## LaSbTe3 (Pnma)
r2SCAN+rVV10 results
formation energy: -0.95 eV/atom

## Bi4O4Se3 (I4mm)
r2SCAN+D4 results
net magnetic moment: 0.00 μB/atom

## MgTi$_{4}$Mn$_{2}$ (No. 139)
DFT (r2SCAN) results
net magnetic moment: 0.00 μB/atom

## fluorite-type AuGa$_{2}$
the RPA on the volume (on r2SCAN's orbitals) results
volume by the RPA: 18.64 Å³ per atom
experiment: volume 18.57 Å³/atom (diffraction)

## LiMnTe$_{2}$ (No. 156)
DFT (r2SCAN) results
remark: the magnetic order is undecided
net magnetic moment: 1.03 μB/atom

## BaAu3GaS4 (Pna21)
DFT (r2SCAN) results
formation energy: -0.87 eV/atom

## W3Re2B4C3 (P3m1)
DFT (r2SCAN) results
bulk modulus: 380 GPa

## CsSrBr$_{3}$ (No. 62)
hybrid DFT (HSE06) results
calculated band gap: 5.75 eV